Computed values

[r²SCAN+rVV10] Mo7SnTc2 [P4/nmm, tetragonal]: volume = 16.2 Å³ per atom
[r²SCAN] thorium molybdate (ThMo2O8) [P4/mcc, tetragonal]: theoretical band gap = 3.98 eV
[HSE06] BCuN4Si2 [Pmn21, orthorhombic]: theoretical least direct gap = 4.49 eV, density = 4.54 g/cm³, energy above competing phases = 211 meV/atom
[r²SCAN+rVV10] Cs2Nb3Sb3 [P-6m2]: density = 5.55 g/cm³, energy above competing phases = 147 meV/atom, cohesive energy = 4.14 eV/atom, states at Fermi level = 0.49 per eV per atom
[r²SCAN+rVV10] MoS4Te2Ti2 [R-3m, rhombohedral]: bulk modulus = 41 GPa
[an estimate of Ce³⁺'s light (r²SCAN+U ΔSCF and a learned potential's force constants, scaled to measurement)] Lu2Si4CN6 [P21/c]: estimated energy of Ce³⁺'s 5d-4f emission = 2.29 eV
[r²SCAN+rVV10] CrO15Re2Ta2 [P-1, triclinic]: formation energy = -2.15 eV per atom
[r²SCAN] C3Nb2Ti2 [C2/m, monoclinic]: net magnetic moment = 0.00 μB per atom
[r²SCAN+rVV10] La2MgN4Si(10-1) slab [P21/m, monoclinic]: semilocal ionisation energy = 2.91 eV, semilocal electron affinity = 1.47 eV
[HSE06] Mn2SnO6 [Pbcn]: theoretical band gap = 3.06 eV
[HSE06] copper zinc silicon selenide (Cu2ZnSiSe4) [I-4, tetragonal]: theoretical least direct gap = 1.93 eV, theoretical band gap with spin-orbit coupling = 1.86 eV [measured: Cu2ZnSiSe4 (Pmn21): band gap = 2.35 eV (roughly, a direct gap, at room temperature, by electrolyte electroreflectance, on a single crystal); Cu2ZnSiSe4 (wurtz-stannite, Pmn21): smallest direct gap = 2.35 eV (300 K)]
[r²SCAN] BeN2Ti [Pnma, orthorhombic]: volume = 8.9 Å³ per atom